Calculated properties

PbTa2O6 (C2/m); DFT (r2SCAN); electron effective mass m*: 1.00 m_e
V4CN (P-3m1); DFT-PBEsol (remark: without LO-TO splitting); highest optical phonon frequency at Γ: 710 1/cm
intermetallic MnPd5 (P-62m), applied [1-100]–[11-20] shear of +6.75%; PET-OMat-S (machine-learned potential) (remark: not the ground state); frequency of the lowest Γ-point optical mode (negative values denote imaginary frequencies): 82.27 1/cm
HgZn5S4Te2 (R3), +4.5% shear strain between [11-20] and [0001]; DFT (r2SCAN); theoretical electronic band gap: 0.96 eV
tetragonal germanium dioxide, +2% (110) biaxial strain, out-of-plane dimension fixed; TASK; theoretical electronic band gap: 2.51 eV; vs experimental value: unstrained GeO2 (rutile, P42/mnm): band gap 4.68 eV
Ca2Li2SeTeF2 (P4mm); HISS; Debye temperature from elastic constants: 344.0 K
Mo3Si2 (molybdenum silicide) (P4/mbm); rMS-RPBEl; near-Fermi-level density of states (DOS, window half-width ≈ 0.2 eV): 0.578 states/eV per atom
LaYIn2O6 (lanthanum yttrium indium oxide) (Pmn21); SevenNet-0 (machine-learned potential); bulk elastic modulus: 138 GPa
SnSiO4 (Pmn21), constrained to the SnGeO4 lattice; DFT (r2SCAN); mean distance to the closest neighbouring atom: 1.890 angstrom; mean Si-site bond distance (CN = 6): 1.884 angstrom
Ga4AlP4As (Imm2), +1.6% (010) biaxial strain; DFT (r2SCAN); total (electronic + ionic) dielectric constant: 11.7
intermetallic Sc2TaZn6 (P6/mmm); MACE-MPA-0 (machine-learned potential); bulk elastic modulus: 92 GPa
Cs2MnCl4Br2 (I4/mmm); RS-DDH; theoretical electronic band gap: 2.53 eV
YBO2S (Cmc21); evGW0@r2SCAN; theoretical electronic band gap: 5.44 eV
intermetallic Mg3Ca (Pm-3m); DFT (LDA); near-Fermi-level density of states (DOS, window half-width ≈ 0.2 eV): 0.641 states/eV per atom
Ga4N2AsSb (P3m1); AM05; near-Fermi-level density of states (DOS, window half-width ≈ 0.2 eV): 0.216 states/eV per atom
intermetallic MgRhPtAu (Pmmm); DFT-PBEsol (remark: without LO-TO splitting); highest optical phonon frequency at Γ: 277 1/cm
RbCsMgBr4 (rubidium cesium magnesium bromide) (I4mm); TASK (remark: doubtful); directionally averaged hole effective mass (harmonic mean): 2.807 m_e
SbNS2Cl6 (Immm); HSE06+D3; average volume per atom: 27.3 Å³/atom; vs experimental value: volume 26.22 Å³/atom (diffraction)
SrZnSeO5 (C2/c), on the lattice of SrZnTeO5; hybrid DFT (HSE06); theoretical smallest valence-to-conduction band gap at the same k-point: 1.983 eV
intermetallic HfNiGa (I4mm); optPBE-vdW; in-plane ρ0 × λ (⊥ c): 8.485 10⁻¹⁶ Ω m²; ρ0λ along c: 11.90 10⁻¹⁶ Ω m²
CdSnZn2Te4 (cadmium tin zinc telluride) (C2/m), +3% (010) biaxial strain; HISS (remark: doubtful: this method may have relaxed the cell to another structure than the given one); frequency of the lowest Γ-point optical mode (negative values denote imaginary frequencies): -36.47 1/cm
Ca2PtSe (calcium platinum selenide) (P4/mmm); RS-DDH; theoretical smallest valence-to-conduction band gap at the same k-point: 1.581 eV
InAl3PAs3 (Pmm2), [010] axis strained uniaxially by -1%; optB88-vdW; E(ε) − E(0): 0.778 meV/atom; σ (uniaxial, tension positive): -1.033 GPa
MgHgZn2S4 (magnesium mercury zinc sulfide) (R3m); DFT (r2SCAN); frequency of the lowest Γ-point optical mode (negative values denote imaginary frequencies): 30.33 1/cm; lattice thermal conductivity at room temperature, averaged over x, y and z: 2.756 W m⁻¹ K⁻¹; κL perpendicular to c at room temperature: 3.846 W m⁻¹ K⁻¹; lattice thermal conductivity (κxx + κyy + κzz)/3 at room temperature with one isotope per element: 2.850 W m⁻¹ K⁻¹